Simulation summary

* rutile TiO2 supercell (16 formula units) with 1 Sr substituting for Ti and 2 F for O, lowest arrangement found, stress-free, space group P1, the ideal rutile cell's axes a ≤ b: r2SCAN+rVV10 (remark: not checked against measurements; the rutile cell can't hold a distortion that may lower it) lattice parameter a 4.628 Å, b lattice parameter 4.636 Å, c 3.009 Å, V/Z 32.27 Å3, maximum deviation of the cell angles from 90° 0.8 °
* polar Pca2₁ phase of Hf0.5Zr0.5O2 with 6.25 cat.% Sc and compensating vacancies on 1.56% of O sites, (111) film at -3% biaxial strain, one quasi-random Hf15Zr15Sc2O63 cell: r²SCAN (remark: not checked against measurements) lattice parameter a 5.183 Å, unit-cell parameter b 4.999 Å, lattice parameter c 5.053 Å
* In-substituted wurtzite GaN (16.7% cation-site substitution), (0001) film at -2% biaxial strain, one quasi-random Ga40In8N48 cell: r²SCAN (remark: not checked against measurements) lattice parameter a 3.179 Å, lattice parameter c 5.329 Å
* polar Pca2₁ phase of Hf0.5Zr0.5O2 with 6.25 cat.% La and compensating vacancies on 1.56% of O sites, (111) film at -2% biaxial strain, one quasi-random Hf15Zr15La2O63 cell: r2SCAN+rVV10 (remark: not checked against measurements) lattice parameter a 5.233 Å, unit-cell parameter b 5.035 Å, lattice parameter c 5.090 Å
* perovskite (SrTiO3)_4 cell with La occupying 1 and Na occupying 1 of the Sr positions, lowest arrangement found, stress-free, space group P1, pseudocubic axes a ≤ b ≤ c: r2SCAN+rVV10 (remark: not checked against measurements; its symmetry isn't settled) lattice parameter a 3.862 Å, b lattice parameter 3.873 Å, c 3.896 Å, V/Z 58.29 Å3, average bond angle at anions shared by neighboring octahedra 166.7 °
* rutile TiO2 with 2 Y for Ti and 2 interstitial Li in 8 formula units, lowest arrangement found, stress-free, space group C2, the ideal rutile cell's axes a ≤ b: DFT-LDA (remark: not checked against measurements) lattice parameter a 4.785 Å, b lattice parameter 4.816 Å, c 3.052 Å, V/Z 35.06 Å3, maximum deviation of the cell angles from 90° 4.5 °
* LuTl3 [Pm-3m]: RPBE lattice parameter a 4.839 Å [lab value: a = 4.638 Å (diffraction)]
* hcp Sr [P63/mmc]: r²SCAN lattice parameter a 4.306 Å, c 7.115 Å [lab value: a = 4.28, c = 7.05 Å (β, hP2, above 213 °C)]